DFT results

Na3Y2Rh9O18 in C2/m by DFT-r2SCAN -> average volume per atom 11.8 Å^3/atom
trigonal ZnBN in P-3m1 by DFT-r2SCAN -> average volume per atom 11.4 Å^3/atom
Li4HfTe4 in P2/m by DFT-r2SCAN -> average volume per atom 27.1 Å^3/atom
rhombohedral Li2Ti2ON2 in R3m by DFT-r2SCAN -> average volume per atom 8.9 Å^3/atom
alpha-gallium germanium telluride by vdW-DF3-opt2 -> average volume per atom 28.1 Å^3/atom
orthorhombic Cs2HfTe3 in Cmcm by r2SCAN+rVV10 -> average volume per atom 51.2 Å^3/atom
cubic Nb6AlTe in Pm-3 by DFT-r2SCAN -> average volume per atom 17.9 Å^3/atom
rhombohedral Ba2La2Bi3 in R-3m by r2SCAN+rVV10 -> average volume per atom 45.8 Å^3/atom
MgAg2In in Fm-3m by DFT-r2SCAN -> average volume per atom 18.7 Å^3/atom
monoclinic SrN (strontium mononitride) in C2/m by DFT-r2SCAN -> average volume per atom 21.4 Å^3/atom
rhombohedral KBaSeCl in R3m by vdW-DF-cx -> average volume per atom 34.3 Å^3/atom
hexagonal Mg2PtSi in P6_3/mmc by DFT-r2SCAN -> average volume per atom 17.3 Å^3/atom [experiment: volume = 16.73 Å³/atom (diffraction)]
hexagonal LuAuPb in P6_3mc by DFT-r2SCAN -> average volume per atom 24.1 Å^3/atom
hexagonal Y3Ru3GeAs2 in P-62m by DFT-r2SCAN -> average volume per atom 18.2 Å^3/atom
hexagonal Hf3Ta3CoTe2 in P-62m by r2SCAN+rVV10 -> average volume per atom 18.8 Å^3/atom
cubic MgRh2Sn in Fm-3m by DFT-PBEsol -> average volume per atom 15.3 Å^3/atom
tetragonal CuBeP in P4/nmm by DFT-r2SCAN -> average volume per atom 12.5 Å^3/atom
ThSb3 in P4/nmm by r2SCAN+rVV10 -> average volume per atom 29.1 Å^3/atom
trigonal Rb2PbF6 (rubidium hexafluoroplumbate) in P31c by DFT-r2SCAN -> average volume per atom 18.2 Å^3/atom
rhombohedral Na3VOS3 in R3m by r2SCAN+rVV10 -> average volume per atom 19.5 Å^3/atom [experiment: Na3VOS3 (Cmc21): volume = 21.18 Å³/atom (diffraction)]
Rb2Mg4P3 in P-3m1 by DFT-r2SCAN -> average volume per atom 29.6 Å^3/atom
orthorhombic ScFe4Si2 in Pnnm, spin-restricted by DFT-r2SCAN -> average volume per atom 12.2 Å^3/atom
tetragonal Li2BeSiTe4 in I-4 by DFT-r2SCAN -> average volume per atom 27.6 Å^3/atom
CaGeO3 perovskite in Pnma by DFT-r2SCAN -> average volume per atom 10.4 Å^3/atom [experiment: volume = 10.32 Å³/atom (diffraction)]
VCrH4 in P4/mmm by DFT-r2SCAN -> average volume per atom 6.4 Å^3/atom
CsCl-type ScCo by DFT-r2SCAN -> average volume per atom 15.4 Å^3/atom [experiment: volume = 15.55 Å³/atom (diffraction)]
trigonal HfOF2 (hafnium oxydifluoride) in P3_121 by DFT-r2SCAN -> average volume per atom 16.7 Å^3/atom
trigonal PtHf2Se4S2 in P3m1 by r2SCAN+D4 -> average volume per atom 23.6 Å^3/atom
rhombohedral CaSb2S4 in R-3m by DFT-r2SCAN -> average volume per atom 25.0 Å^3/atom
hexagonal Ni3In2Ga in P6/mmm by DFT-r2SCAN -> average volume per atom 16.1 Å^3/atom
tetragonal LaMg2Sn2 in I4/mmm by DFT-r2SCAN -> average volume per atom 26.8 Å^3/atom
Li3Pd2ZnGe2 in P-4m2 by DFT-r2SCAN -> average volume per atom 13.9 Å^3/atom